{"formula": "ZrFeC2", "sg": "P4/nmm", "xc": "rVV10", "remark": "without LO-TO splitting", "highest-frequency Γ mode without LO–TO splitting [1/cm]": 1018}
{"formula": "Sn₄SSe₂Te", "sg": "P4mm", "xc": "PET-MAD-S 1.6 (machine-learned potential)", "remark": "without LO-TO splitting", "highest-frequency Γ mode without LO–TO splitting [1/cm]": 223}
{"formula": "delafossite CuInO2", "sg": "R-3m", "xc": "DFT (PBEsol)", "remark": "without LO-TO splitting", "highest-frequency Γ mode without LO–TO splitting [1/cm]": 655, "lab value": "highest zone-centre phonon = 678 cm⁻¹ (3-layer polytype, powder, Raman)"}
{"formula": "Pd6In", "sg": "R-3", "xc": "PET-OMat-S (machine-learned potential)", "remark": "without LO-TO splitting", "highest-frequency Γ mode without LO–TO splitting [1/cm]": 185}
{"formula": "Sr₃In₂O₆", "sg": "I4/mmm", "xc": "MACE-MPA-0 (machine-learned potential)", "remark": "without LO-TO splitting", "highest-frequency Γ mode without LO–TO splitting [1/cm]": 576}
{"formula": "hafnium oxysulfide", "sg": "P2₁3", "case": "-1.5% uniaxial strain along [001]", "xc": "r2SCAN meta-GGA", "remark": "without LO-TO splitting", "highest-frequency Γ mode without LO–TO splitting [1/cm]": 606}
{"formula": "ScMnAu₂", "sg": "P4/mmm", "xc": "MACE-MPA-0 (machine-learned potential)", "remark": "not the ground state; without LO-TO splitting", "highest-frequency Γ mode without LO–TO splitting [1/cm]": 175}
{"formula": "GeC", "sg": "P3m1", "case": "at 10 GPa", "xc": "PET-OMat-S (machine-learned potential)", "remark": "without LO-TO splitting", "highest-frequency Γ mode without LO–TO splitting [1/cm]": 800}
{"formula": "Ba₃Sc₂HfO₉", "sg": "P3̄m1", "xc": "SevenNet-0 (machine-learned potential)", "remark": "without LO-TO splitting", "highest-frequency Γ mode without LO–TO splitting [1/cm]": 665}
{"formula": "Cd5SnSe4Te2", "sg": "Pmm2", "xc": "PET-MAD-S 1.6 (machine-learned potential)", "remark": "without LO-TO splitting", "highest-frequency Γ mode without LO–TO splitting [1/cm]": 146}
{"formula": "Li₂SnGeTe₄", "sg": "Cm", "xc": "SevenNet-0 (machine-learned potential)", "remark": "without LO-TO splitting", "highest-frequency Γ mode without LO–TO splitting [1/cm]": 305}
{"formula": "naphthalene", "sg": "P2₁/c", "case": "at 1 GPa", "xc": "MACE-MPA-0+D3(BJ) (machine-learned potential)", "remark": "doubtful: it relaxed to a cell whose proportions differ from the given one's by over 8%; without LO-TO splitting", "highest-frequency Γ mode without LO–TO splitting [1/cm]": 3174}
{"formula": "Ca₂HfTiO₆", "sg": "I4/m", "xc": "SevenNet-0 (machine-learned potential)", "remark": "without LO-TO splitting", "highest-frequency Γ mode without LO–TO splitting [1/cm]": 806}
{"formula": "MgZrIrIn", "sg": "F4̄3m", "xc": "SevenNet-0 (machine-learned potential)", "remark": "without LO-TO splitting", "highest-frequency Γ mode without LO–TO splitting [1/cm]": 236}
{"formula": "SrPbIn₂Al₂Te₈", "sg": "P422", "xc": "PET-MAD-S 1.6 (machine-learned potential)", "remark": "without LO-TO splitting", "highest-frequency Γ mode without LO–TO splitting [1/cm]": 322}
{"formula": "CaRhP", "sg": "P4₂/mmc", "xc": "SevenNet-l3i5 (machine-learned potential)", "remark": "without LO-TO splitting", "highest-frequency Γ mode without LO–TO splitting [1/cm]": 447}
{"formula": "Ti₃AuIn₂", "sg": "P4/mmm", "xc": "MACE-MPA-0 (machine-learned potential)", "remark": "without LO-TO splitting", "highest-frequency Γ mode without LO–TO splitting [1/cm]": 205}
{"formula": "TaWSi₃C₅", "sg": "P3m1", "xc": "PET-OMat-S (machine-learned potential)", "remark": "without LO-TO splitting", "highest-frequency Γ mode without LO–TO splitting [1/cm]": 821}
{"formula": "Y₅N₃O₃", "sg": "Pmm2", "xc": "SevenNet-l3i5 (machine-learned potential)", "remark": "without LO-TO splitting", "highest-frequency Γ mode without LO–TO splitting [1/cm]": 695}
{"formula": "double perovskite Cs2AgAsCl6", "sg": "Fm-3m", "xc": "DFT (PBEsol)", "remark": "without LO-TO splitting", "highest-frequency Γ mode without LO–TO splitting [1/cm]": 266}
{"formula": "VIrCoGe", "sg": "P4mm", "xc": "DFT (PBEsol)", "remark": "without LO-TO splitting", "highest-frequency Γ mode without LO–TO splitting [1/cm]": 288}
{"formula": "UIr2Ge2", "sg": "I4/mmm", "case": "+1% biaxial strain in the (001) plane", "xc": "DFT (PBEsol)", "remark": "not the ground state; without LO-TO splitting", "highest-frequency Γ mode without LO–TO splitting [1/cm]": 300}
{"formula": "Zn₂Hg₃Te₅", "sg": "I4̄m2", "xc": "DFT (PBEsol)", "remark": "without LO-TO splitting", "highest-frequency Γ mode without LO–TO splitting [1/cm]": 179}
{"formula": "Lu4AlSiNO8", "sg": "P21/c", "xc": "r2SCAN meta-GGA", "remark": "without LO-TO splitting", "highest-frequency Γ mode without LO–TO splitting [1/cm]": 1056}